[GGA-PBE] HfO4Si (space group Cmmm, No. 65): heat of formation = -2.82 eV/atom [experiment: HfO4Si (hafnon (zircon structure), I41/amd): formation enthalpy -3.5422 eV/atom (298 K, drop solution calorimetry)]
[DFT-LDA] ClRe3Se4 (space group P-1, No. 2), free-standing 2D crystal, 1 layer: electron affinity (EA) = 5.30 eV
[GGA-PBE] O4TiZr (space group P21212, No. 18): lattice parameter a = 4.761 Å, b-axis length = 5.123 Å, cell length c = 5.693 Å, D_calc = 4.858 g/cc, mean nearest-neighbour (NN) spacing = 1.964 Å, smallest interatomic separation = 1.901 Å [experiment: O4TiZr (orthorhombic, Pbcn): density 5.15 g/cm³ (theoretical density from unit cell)]
[r2SCAN meta-GGA] In4GaP2As3 (space group Imm2), (100) surface, 6.4 Å film: ionization potential (IP) = 5.20 eV
[HSE06@PBE] alpha-Ga2O3 (space group R-3c, No. 167): calculated largest Eg near the Fermi energy = 3.962 eV, calculated occupied-unoccupied gap = 3.962 eV [experiment: band gap 5.1 eV (α, corundum)]
[GGA-PBEsol] (11-20)-oriented CsF6RbTi surface (space group P3m1, No. 156), 9.1 Å film: surface energy σ = 0.27 J m-2
[PET-MAD-S 1.6 (machine-learned potential)] Br3FNa4 (space group Pm-3m, No. 221): volume = 23.6 Å^3/atom
[HSE06@PBE] Ag5Cl2PS4 (space group Amm2, No. 38): calculated band gap = 2.45 eV [experiment: band gap 2.71 eV (powder, UV-vis-NIR diffuse reflectance)]
[r2SCAN meta-GGA] Ge3Si7 (space group C2, No. 5), neutral silicon monovacancy (site 3 of 4), 30-atom cell, Ge-rich: ΔEf = 3.73 eV
[GGA-PBE] ZrTiSi2 (space group Pmn21), (100) surface, 3.7 Å film: vacuum work function = 4.11 eV
[rev-vdW-DF2] orthorhombic GeSe, free-standing 2D crystal, 1 layer: ionization potential (IP) = 4.68 eV [experiment: GeSe (orthorhombic layered, Pnma): ionisation energy 5.48 eV (XPS)]
[DFT-LDA] Pt5SbSi (space group P4/mmm, No. 123): lattice parameter a = 3.930 Å, cell length c = 7.128 Å
[DFT-LDA] O6Si2Ti (space group C222, No. 21), fluorine replacing oxygen (next to 2 Si), 4.17% F: cell spin magnetic moment = 1 μB, highest spin moment of any atom = 0.256 μB
[GGA-PBEsol] (101)-oriented CuO surface (space group P42/mmc, No. 131), 10.3 Å film (remark: doubtful: it includes the strain energy of another functional's geometry): surface energy σ = 0.82 J m-2
[LAK] HfSnS4 (space group Imma): hole eff. mass (directional harmonic avg.) = 0.781 mₑ
[GGA-PBE] (11-20)-oriented AlO3Y surface (space group R-3c, No. 167), 5.3 Å film: electron affinity (EA) = 2.32 eV
[PET-OMat-S (machine-learned potential)] Al2GaInN5Sc (space group Cm, No. 8): G_Hill = 76.98 GPa, aggregate Young's modulus Y (VRH) = 197.9 GPa, ω_max(Γ) of the simulation cell = 713.0 1/cm, energy relative to the composition-weighted average of In2GaAl2N5 and Sc2GaAl2N5 in their Imm2 forms = -1.765 meV/atom, ν (Hill average) = 0.286, isotropic aggregate VP = 7.422 km s⁻¹
[AM05] Ti4GaAl3 (space group Pmmm): density of states N(E) averaged over approximately EF ± 0.4 eV = 0.874 states/eV per atom
[GGA-PBE] (100)-oriented CoCu2O3 surface (space group Pmmn, No. 59), 3.8 Å film (remark: not the ground state): mean nearest-neighbour (NN) spacing = 1.755 Å, vertical distance between the film's topmost and bottommost nuclei = 2.710 Å, smallest interatomic separation = 1.718 Å
[r2SCAN meta-GGA] CuNiSb2 (space group P-3m1, No. 164), neutral copper-on-nickel antisite, 36-atom cell: mean radial displacement of the defect's first coordination shell (positive outward) = 0.038 Å, greatest distance moved by any host atom = 0.061 Å
[DFT-LDA] (010)-oriented Mo4W surface (space group Fmmm, No. 69), 8.8 Å film: mean nearest-neighbour (NN) spacing = 2.634 Å, vertical distance between the film's topmost and bottommost nuclei = 6.480 Å, smallest interatomic separation = 2.625 Å
[r2SCAN meta-GGA] (311)-oriented antifluorite BBe2 surface, 11.0 Å film (remark: doubtful: it includes the strain energy of another functional's geometry): surface energy σ = 3.08 J m-2
[PBEsol+D3(BJ)] CdO2Zn (space group P3m1, No. 156), neutral oxygen monovacancy (next to 1 Cd and 3 Zn), 36-atom cell, from the pure elements (remark: doubtful: it includes the strain energy of another functional's geometry): ΔEf = 3.46 eV
[HSE06@PBE] Ge2SSe (space group Pm, No. 6), free-standing 2D crystal, 1 layer: electron affinity (EA) = 3.08 eV